Calculated properties

Formula  Space group  System  Functional  Remark  Result  experimental value
Ti$_3$NiS$_6$  R$\bar{3}$, rhombohedral  +0.8% isotropic strain within the (0001) plane  GFN1-xTB (tight binding)  doubtful: it relaxed to a cell whose proportions differ from the given one's by over 8%  volume 17.3 Å³ per atom  unstrained Ti3NiS6 (R-3): volume = 16.95 Å³/atom (diffraction)
Zr$_5$TaSi$_4$  P4/m, tetragonal  -1.2% isotropic strain within the (001) plane  DFT-PBEsol  -  volume 17.5 Å³ per atom  -
In$_3$GaAl$_2$P$_6$  C222, orthorhombic  -  SevenNet-l3i5 (machine-learned potential)  -  Debye temperature (elastic) 362.1 K  -
Ca$_2$Al$_2$S$_5$  P$\bar{3}$m1, trigonal  using the Ca$_2$Al$_2$Se$_5$ cell parameters  PBEsol+D3(BJ)  -  electron effective mass m* 0.29 mₑ  -
Co4Ru3Al  Cm  -  DFT (LDA)  -  D(E) averaged from about 0.2 eV below to about 0.2 eV above E$_F$ 1.205 states/eV per atom; DOS spin polarization near E$_F$ -17.57 %; largest atomic spin magnetic moment 1.363 Bohr magnetons  -
CrCu$_3$  Pm$\bar{3}$m, cubic  using the CrIr$_3$ cell parameters  BEEF-vdW  -  D(E) averaged from about 0.2 eV below to about 0.2 eV above E$_F$ 0.424 states/eV per atom; mean Fermi speed 5.729 10⁵ m/s; DOS spin polarization near E$_F$ -18.03 %; VRH shear modulus G 34.96 GPa; isotropic Young's modulus in the Voigt–Reuss–Hill (VRH) scheme 91.62 GPa; elastic modulus C$_{11}$ 106.6 GPa  -
CuIn$_2$S$_4$  I$\bar{4}$, tetragonal  -  vdW-DF2  doubtful: it includes the strain energy of another functional's geometry  ΔE$_f$ -0.54 eV/atom  -
LiAg2SbCl6  R3  -  WC  -  orientationally averaged effective hole mass (harmonic average) 2.258 mₑ  -
LiZn$_2$AlSe$_4$  I$\bar{4}$, tetragonal  -  r2SCAN+D3(BJ)  -  volume 22.3 Å³ per atom  -
UPdSn  P6/mmm  -  LDA+SOC  doubtful: it includes the strain energy of another functional's geometry  total energy with respect to the P63/mmc structure 141.7 meV per atom  -
MnFe2Ni  P4/mmm  -0.8% biaxial strain in the (001) plane  DFT-PBEsol  doubtful  perpendicular strain ε$_⊥$ along the (001) normal 0.749 %  -
CO$_2$  P4$_2$/mnm, tetragonal  -  DFT (LDA)  without LO-TO splitting  highest phonon wavenumber at q = 0 (without LO–TO splitting) 2389 cm⁻¹  CO2 (alpha-CO2 (cubic), Pa-3): highest zone-centre phonon = 2344 cm⁻¹ (film, 65 K, infrared transmission spectroscopy)
FeNi$_2$Au  R$\bar{3}$m, rhombohedral  -0.75% isotropic strain within the (0001) plane  EAM (force field)  -  volume 12.8 Å³ per atom  -
K$_3$Ag$_2$AuAs$_2$  C2/m, monoclinic  -2.4% isotropic strain within the (001) plane  DFT-PBEsol  -  electron effective mass m* 0.17 mₑ  -
Y$_3$MnO  P4/mbm, tetragonal  -  hybrid DFT (HSE06)  -  D(E) averaged from about 0.2 eV below to about 0.2 eV above E$_F$ 0.454 states/eV per atom; DOS spin polarization near E$_F$ -33.81 %; largest atomic spin magnetic moment 4.704 Bohr magnetons  -
Sc2FeCo3  R-3m  -  PBEsol+DMFT  -  largest long-lived d-shell local moment in the paramagnetic state 1.224 Bohr magnetons; largest unscreened (instantaneous) d-shell local moment 2.070 Bohr magnetons; quasi-particle mass in units of the bare band mass 2.132  -
Mg$_4$Pt$_2$Ag  R$\bar{3}$m, rhombohedral  -  DFT (r2SCAN)  -  ΔE$_f$ -0.66 eV/atom  -
epsilon-Bi2O3  Pccn  -1.2% biaxial strain in the (001) plane  DFT (r2SCAN)  -  longest O–neighbour distance in the first coordination sphere 2.673 Å; perpendicular strain ε$_⊥$ along the (001) normal 0.355 %  -
Co$_2$Cu$_2$Ni  P$\bar{1}$, triclinic  P$\bar{1}$ ordering, 61% unlike pairs  MACE-MPA-0 (machine-learned potential)  -  bulk modulus K 173 GPa  -
NiSe$_2$  C2/m, monoclinic  +3.6% biaxial strain parallel to (001), zero out-of-plane strain  r2SCAN+rVV10  -  D(E) averaged from about 0.2 eV below to about 0.2 eV above E$_F$ 0.552 states/eV per atom  -
GeH3Cl  Cmc21  at 1 GPa  MGGAC  doubtful  orientationally averaged effective hole mass (harmonic average) 1.385 mₑ  -
MnTiO3  Pnma  -  DFT-PBEsol  not the ground state  ΔE$_f$ -2.42 eV/atom  MnTiO3 (trigonal, R-3): formation enthalpy = -1358 kJ/mol, or -2.815 eV/atom (298 K)
Zr$_2$Ni$_3$  Cmce, orthorhombic  -  DFT (r2SCAN)  -  calculated band gap 0.00 eV  -
FeNi$_2$Co$_9$N$_3$  P$\bar{3}$m1, trigonal  -  SevenNet-l3i5 (machine-learned potential)  -  volume 10.3 Å³ per atom  -
Ni$_7$Sn  P$\bar{6}$m2, hexagonal  -  PBEsol+SOC  -  D(E) averaged from about 0.2 eV below to about 0.2 eV above E$_F$ 1.569 states/eV per atom; largest atomic spin magnetic moment 0.545 Bohr magnetons; largest absolute orbital contribution to an atom's magnetic moment 0.065 Bohr magnetons  -
KAg$_2$PCl$_6$  R3, rhombohedral  -  DFT (r2SCAN)  -  calculated direct band gap 2.904 eV  -
Mn$_2$SnSe$_4$  I$\bar{4}$2m, tetragonal  -  DFT-PBEsol  -  volume 25.1 Å³ per atom  -
V$_2$TiReS$_8$  Pmm2, orthorhombic  Pmm2 ordering, 57% unlike pairs  PBEsol+DMFT  -  calculated band gap 0.00 eV  -
Mn2FePtNi8  Cm  -1.6% biaxial strain in the (100) plane  DFT-PBEsol  -  longest Pt–neighbour distance in the first coordination sphere 2.543 Å; perpendicular strain ε$_⊥$ along the (100) normal 1.204 %  -
Pb2CdSnSe4  R-3m  -  WC  -  calculated band gap 0.17 eV  -
Ca$_2$LaTaO$_6$  R$\bar{3}$, rhombohedral  -  hybrid DFT (HSE06)  -  elastic modulus C$_{33}$ 205.4 GPa; elastic modulus C$_{44}$ 62.47 GPa; ν (Hill average) 0.287; v$_L$ (polycrystal) 6.274 km s⁻¹; speed of sound (shear waves, polycrystal) 3.429 km s⁻¹; Debye temperature (elastic) 467.6 K  -
Si  Pm-3m  +1.5% biaxial strain in the (001) plane  DFT-PBEsol  -  longest Si–neighbour distance in the first coordination sphere 2.555 Å  -